Computed values

InAlGaScO₆ (space group No. 146)
functional: SevenNet-0+D3(BJ) (machine-learned potential)
atomic volume: 10.7 Å3/atom

HfSnS4 (space group Cmmm), at 0.5 GPa
functional: GGA-PBEsol
atomic volume: 22.5 Å3/atom

AlGa₂N₃ (space group No. 9), -3% biaxial strain in the (001) plane
functional: PET-MAD-S 1.6 (machine-learned potential)
atomic volume: 10.5 Å3/atom

BaTiO3 (space group Amm2), +1% uniaxial strain along [010]
functional: GGA-PBE
atomic volume: 13.7 Å3/atom
experimental value: unstrained BaTiO3 (Amm2): volume 12.87 Å³/atom (diffraction)

MgZn2-type Fe₂Sc
functional: GGA-PBEsol
atomic volume: 13.3 Å3/atom
experimental value: Fe2Sc (Fd-3m): volume 14.53 Å³/atom (diffraction)

TbMo2CrFe9 (space group Imm2)
functional: GGA-PBE
atomic volume: 13.3 Å3/atom

CrNbCN (space group No. 156), +3% biaxial strain in the (11-20) plane
functional: GGA-PBE
atomic volume: 10.2 Å3/atom

TiHfSr₂O₆ (space group No. 12)
functional: MS2
atomic volume: 12.8 Å3/atom

cadmium germanium nitride (space group No. 156), +3% biaxial strain in the (0001) plane
functional: GGA-PBE
atomic volume: 14.6 Å3/atom

Sr7CaTi8O24 (space group Pm-3m), -0.5% biaxial strain in the (111) plane
functional: GGA-PBE
atomic volume: 12.1 Å3/atom

cubic perovskite caesium lead bromide
functional: r²SCAN
atomic volume: 41.5 Å3/atom
experimental value: volume 40.45 Å³/atom (diffraction)

FeLu₂B₂C₂ (space group No. 72)
functional: GGA-PBE
atomic volume: 13.3 Å3/atom

Ge₂Si₉C (space group No. 156), +0.8% biaxial strain in the (0001) plane
functional: GFN1-xTB (tight binding)
atomic volume: 21.0 Å3/atom

theta-TaN (space group P-6m2)
functional: LDA
atomic volume: 10.4 Å3/atom
experimental value: volume 10.78 Å³/atom (diffraction)

Al₂GaInPAs₃ (space group No. 38)
functional: MACE-MPA-0 (machine-learned potential)
atomic volume: 24.2 Å3/atom

Al₄Ga₄NP₇ (space group No. 8)
functional: GFN1-xTB (tight binding)
atomic volume: 20.8 Å3/atom